Calculated properties

We ran LDA on ordered HgS$_{0.5}$Se$_{0.5}$ (space group R$\bar{3}$m) and found that its density of states within about 0.2 eV of the Fermi energy is 0.532 states/eV per atom and its average Fermi velocity is 5.408 10⁵ m/s.
When cubic LaAlO3 (space group Pm-3m) is calculated with r2SCAN+D3(BJ), the cell volume per atom is 10.8 Å³/atom. Experiment gives LaAlO3 (Pm-3m) a volume of 11.08 Å³/atom (diffraction).
We ran PET-OMAD-S (machine-learned potential) on Zn4SSe3 (space group P4/mmm) and found that its cell volume per atom is 17.7 Å³/atom.
We ran PBEsol on Co$_6$Ge$_2$Si (space group P$\bar{6}$) (constrained to the Pt$_6$Ge$_2$Si lattice) and found that its net spin moment is 0.69 μ_B/atom.
We ran PBE on MnCoF$_4$ (space group Cmm2) (uniaxial strain ε = -1.6% along [010]) and found that its distance from Mn to its farthest first-shell neighbor is 2.171 Å and its mean ε$_{trans}$ is 0.328 %.
When In$_4$AlGaSe$_3$S$_3$ (space group Cm) (pressure: 1.5 GPa) is calculated with LDA, the effective mass of electrons is 0.28 m₀.
When ZnSiO$_3$ (space group R32) (under biaxial strain of +2% in the (0001) plane) is calculated with PBE, the energy relative to the unstrained structure is 10.37 meV per atom and the average in-plane stress (tensile positive) is 9.147 GPa.
We ran PBE+D3(BJ) on WHfS$_4$ (space group P$\bar{3}$m1) (constrained to the WMoS$_4$ lattice) and found that its density of states within about 0.4 eV of the Fermi energy is 0.195 states/eV per atom.
When cotunnite (PbCl$_2$) (under biaxial strain of +1.2% in the (010) plane) is calculated with PBEsol, the energy relative to the unstrained structure is 0.645 meV per atom and the average in-plane stress (tensile positive) is 0.407 GPa.
When Zr2InC MAX phase (space group P63/mmc) (-1% biaxial strain in the (0001) plane) is calculated with LDA (remark: doubtful: the average over energy may be far from the value at the Fermi level itself, and can even change the other way), the density of states within about 0.2 eV of the Fermi energy is 0.286 states/eV per atom.
We ran RPBE on NaOH (space group Pbcm) and found that its cell volume per atom is 10.8 Å³/atom. In the lab, NaOH (P21/m) shows a volume of 10.98 Å³/atom (diffraction).
When HfVS$_4$ (space group P$\bar{4}$m2) is calculated with vdW-DF, the density of states within about 0.2 eV of the Fermi energy is 0.558 states/eV per atom, the spin polarisation of the electronic states near the Fermi level is 81.51 % and the maximum spin magnetic moment on a single atom is 1.527 Bohr magnetons.
When alpha-Ti (space group P63/mmc) is calculated with LDA, the density of states within about 0.2 eV of the Fermi energy is 1.045 states/eV per atom.
We ran PBE on Cs$_2$CuF$_6$ (space group Fm$\bar{3}$m) (uniaxial strain ε = -1% along [111]) and found that its a is 9.109 Å, its crystallographic density D$_x$ is 3.896 g/cm^3, its ⟨d$_{NN}$⟩ is 2.174 Å, its min. Cs–1NN distance is 3.229 Å, its distance from Cs to its farthest first-shell neighbor is 3.259 Å and its mean ε$_{trans}$ is 0.318 %. In experiments on unstrained Cs2CuF6 (K2PtCl6 type, Fm-3m), a = 8.876 Å.
When defect chalcopyrite HgGa2Se4 (space group I-4) (+1.5% uniaxial strain along [001]) is calculated with GW (G0W0@PBE), the calculated smallest direct gap is 1.786 eV. As measured, unstrained HgGa2Se4 (thiogallate, I-4) has a smallest direct gap of 1.95 eV (300 K, optical).
When smithsonite (ZnCO3) (space group R-3c) (-1.5% biaxial strain in the (10-10) plane) is calculated with PET-OMat-S (machine-learned potential), the cell volume per atom is 9.6 Å³/atom. Experiment gives unstrained ZnCO3 (R-3c) a volume of 9.39 Å³/atom (diffraction).